Simulation summary

* ordered Hf$_{0.5}$Zr$_{0.5}$N (P$\bar{3}$m1): GGA-PBEsol volume 11.6 Å3/atom
* InGaAlAs3 (Pmm2), +0.75% uniaxial strain along [001]: PBE0 computed electronic band gap 1.97 eV
* ScGaSi2O7 (C2): mBJ hole effective mass (harmonic mean over directions) 2.721 m0
* CdO$_4$SnZn (Imma), under biaxial strain of +1.6% in the (010) plane: GGA-PBEsol volume 13.1 Å3/atom
* Co$_5$NiPd$_2$ (P3m1), (0001)-plane biaxial strain: +3%, cell clamped out of plane: GGA-PBE DOS within ~0.2 eV of E$_F$ 1.002 states/eV per atom, spin polarization near E$_F$ -63.63 %, highest spin moment of any atom 1.803 μB
* Al$_3$AsPSb (Imm2), in the Ga$_3$PAsSb lattice: HSE03 computed electronic band gap 1.65 eV
* L12 Pt3Zn (Pm-3m): GGA-PBE (remark: doubtful) Fermi velocity averaged over the Fermi surface 4.083 10⁵ m/s
* Zn2GeSiN4 (Pc), -1% uniaxial strain along [001]: LDA hole effective mass (harmonic mean over directions) 1.088 m0
* Al$_4$LuNi (Cmcm): GGA-PBE highest spin moment of any atom 0.000 μB
* 4H-Ge (P63/mmc), -2.4% biaxial strain in the (0001) plane: PET-OMat-S (machine-learned potential) total energy per atom referenced to zero strain 12.86 meV/atom, ⟨σ$_∥$⟩ (tension positive) -3.754 GPa
* NbWAl10 (P312), -1.5% biaxial strain in the (0001) plane: revTPSS (remark: doubtful) DOS within ~0.4 eV of E$_F$ 0.301 states/eV per atom
* ordered GaTe$_{0.75}$Se$_{0.25}$ (P3m1), +1% uniaxial deformation along [0001]: r²SCAN (remark: doubtful) electron band mass 0.16 m0
* CdZnTe2 (R3m), -3.6% biaxial strain in the (0001) plane, other dimensions held: WC hole effective mass (harmonic mean over directions) 0.159 m0
* CoS (P4/nmm): PBE+D3(BJ) ρ 5.035 g/cc, mean nearest-neighbor separation 2.166 Å, unit cell dimension a 3.579 Å, lattice parameter c 4.686 Å, avg. NN distance at the Co site (4 neighbors) 2.166 Å; vs observed: CoS (P63/mmc): density 5.45 g/cm³ (sulfur-rich CoS1+x, x = 0.04-0.13)
* AuPt (P$\bar{6}$m2), under biaxial strain of +0.75% in the (0001) plane: r²SCAN (remark: doubtful) DOS within ~0.2 eV of E$_F$ 0.479 states/eV per atom
* CsCl-type HfOs: PET-OMat-S (machine-learned potential) volume 17.3 Å3/atom; vs observed: volume 16.99 Å³/atom (diffraction)
* SnSi3 (Fmm2), +1.5% biaxial strain in the (010) plane: SevenNet-l3i5 (machine-learned potential) total energy per atom referenced to zero strain 3.685 meV/atom, ⟨σ$_∥$⟩ (tension positive) 1.537 GPa
* MoTaW$_2$ (P2/m), under biaxial strain of +2.25% in the (001) plane: GGA-PBEsol volume 16.4 Å3/atom
* Li7Mn4CoO12 (C2): rSCAN (remark: not the ground state) highest spin moment of any atom 3.651 μB
* ordered Ta$_{0.25}$Nb$_{0.75}$P (Pm), +0.5% uniaxial deformation along [001]: PET-OMAD-S (machine-learned potential) total energy per atom referenced to zero strain 0.194 meV/atom, σ (uniaxial, tension positive) 0.703 GPa
* GeO$_4$Pb (Cmmm): GGA-PBEsol ΔE$_f$ -1.25 eV atom⁻¹
* CaHf$_2$O$_6$Zn (P4/mmm): GGA-PBE ΔE$_f$ -2.71 eV atom⁻¹
* ordered Hf$_{0.25}$Zr$_{0.25}$Ti$_{0.5}$O$_2$ (Pmm2), applied [001]–[010] shear of +1.5%: r2SCAN+D3(BJ)-ATM electron band mass 0.79 m0
* GeSi3O8 (Pmmm), +0.8% biaxial strain in the (001) plane: PET-OMAD-S+D3(BJ) (machine-learned potential) total energy per atom referenced to zero strain 2.455 meV/atom, ⟨σ$_∥$⟩ (tension positive) 6.051 GPa
* cubic Br$_3$CsPb: RPBE bulk modulus B 16 GPa; vs observed: Br3CsPb (Pnma): bulk modulus 15.5 GPa
* GeO$_6$PbW (P2): GGA-PBE (remark: doubtful) hole effective mass (harmonic mean over directions) 3.117 m0
* CSiTi$_2$ (Pmm2), (001)-plane biaxial strain: +2.4%, cell clamped out of plane: GGA-PBEsol mean nearest-neighbor separation 2.289 Å, minimum distance from Ti to its nearest neighbors 2.120 Å, longest Ti–neighbour distance in the first coordination sphere 2.239 Å
* Co$_2$Li$_3$NiO$_6$ (C2/m), under biaxial strain of -1.6% in the (001) plane: LDA magnetization M 0.08 Bohr magnetons per atom
* Co$_3$Cu$_5$ (P2/m): SevenNet-0 (machine-learned potential) lowest ω$_{opt}$(Γ) (< 0 if imaginary) 71.49 cm-1
* ordered SnS$_{0.5}$Se$_{0.5}$, isolated sheet, uniaxial Δa/a$_0$ = +2.4%, with a the shortest lattice vector: GGA-PBE lowest ω$_{opt}$(Γ) (< 0 if imaginary) -86.55 cm-1
* Si$_4$Ta$_3$V (Pmm2): LDA volume 14.7 Å3/atom
* In$_3$Ni$_2$ (P$\bar{3}$m1): GGA-PBE volume 18.4 Å3/atom; vs observed: volume 17.65 Å³/atom (diffraction)